{"compound": "β-silicon nitride", "system": "(0001) surface plane, 7.3 Å thick film", "experiment": "bulk Si3N4 (Fd-3m): band gap = 4.85 eV (powder, soft X-ray emission and absorption)", "method": "RPBE", "computed smallest direct gap [eV]": 1.889}
{"compound": "defect chalcopyrite Al2CdTe4", "system": "gold replacing cadmium (Au_Cd), 1 in every 5 substituted", "method": "DFT-PBE", "computed widest gap near the Fermi level [eV]": 1.331, "computed gap between filled and empty levels [eV]": 0.000}
{"compound": "InAlPAs", "space_group": "P3m1", "system": "Si substituting for As, 1 in 9", "method": "DFT (LDA)", "computed widest gap near the Fermi level [eV]": 0.330, "computed gap between filled and empty levels [eV]": 0.000}
{"compound": "ordered MoS1.5Se0.5", "space_group": "P-3m1", "experiment": "MoS1.5Se0.5 (alloy, P63/mmc): optical gap = 1.79 eV (1 layer, photoluminescence)", "method": "PBE+D3(BJ)", "computed widest gap near the Fermi level [eV]": 0.563, "computed gap between filled and empty levels [eV]": 0.563}
{"compound": "cobalt", "space_group": "Fd-3m", "experiment": "Co (hexagonal, P63/mmc): density = 8.9 g/cm³ (298 K)", "method": "DFT-PBE", "lattice constant a [Å]": 6.502, "density [g/cm³]": 8.543, "mean distance to the nearest neighbour [Å]": 2.431, "shortest distance between two atoms [Å]": 2.299}
{"compound": "A15 Ti3Sb", "experiment": "a = 5.218 Å (diffraction)", "method": "DFT-r2SCAN", "lattice constant a [Å]": 5.210}
{"compound": "TlSbPF", "space_group": "R3m", "system": "lead replacing antimony (Pb_Sb), 1 in every 7 substituted", "method": "DFT-PBE", "lattice constant a [Å]": 3.923, "lattice constant c [Å]": 22.25, "mean distance from the doped site to its 3 nearest neighbours [Å]": 2.862, "change in volume per atom [%]": -4.330}
{"compound": "ordered In0.5Ga0.5As0.5Sb0.5", "space_group": "P3m1", "system": "neutral indium-on-gallium antisite defect (In_Ga), 36 atoms per supercell, pure elements as reference", "method": "PET-OMat-S (machine-learned potential)", "formation energy [eV]": 0.19}
{"compound": "Ba3HfTi2O9", "space_group": "P-3m1", "method": "DFT-PBE", "formation energy [eV/atom]": -3.21}
{"compound": "Ni3CoSi8", "space_group": "Fmmm", "system": "neutral silicon vacancy (V_Si), simulation box of 24 atoms", "method": "DFT-PBE", "density of states within about 0.4 eV of the Fermi level [states/eV per atom]": 0.266}
{"compound": "ordered ZnS0.75Se0.25", "space_group": "P3m1", "system": "neutral sulfur vacancy (V_S) (site 3 of 3), 32 atoms per supercell, pure elements as reference", "method": "DFT (LDA)", "formation energy [eV]": 4.56}
{"compound": "Al2B3N5", "space_group": "R3m", "system": "Si substituting for B (site 1 of 3), 1 in 12", "method": "DFT-PBEsol", "lattice constant a [Å]": 2.796, "lattice constant c [Å]": 34.71, "mean distance from the doped site to its 4 nearest neighbours [Å]": 1.766, "change in volume per atom [%]": 1.876}
{"compound": "Pd6GeSi2", "space_group": "P31m", "system": "neutral palladium vacancy (V_Pd) (4-fold site), 27 atoms per supercell, pure elements as reference", "method": "LAK", "remark": "doubtful: it includes the strain energy of another functional's geometry", "formation energy [eV]": 0.87}
{"compound": "NaGe2N3", "space_group": "Cmc2_1", "method": "PBEsol0", "computed band gap [eV]": 4.71}
{"compound": "TiGe3O8", "space_group": "Immm", "method": "SevenNet-0 (machine-learned potential)", "formation energy [eV/atom]": -1.98}
{"compound": "GdN", "space_group": "Fm-3m", "system": "(001) surface, 7.3 Å film", "method": "DFT (LDA)", "net magnetic moment [μB/atom]": 3.50}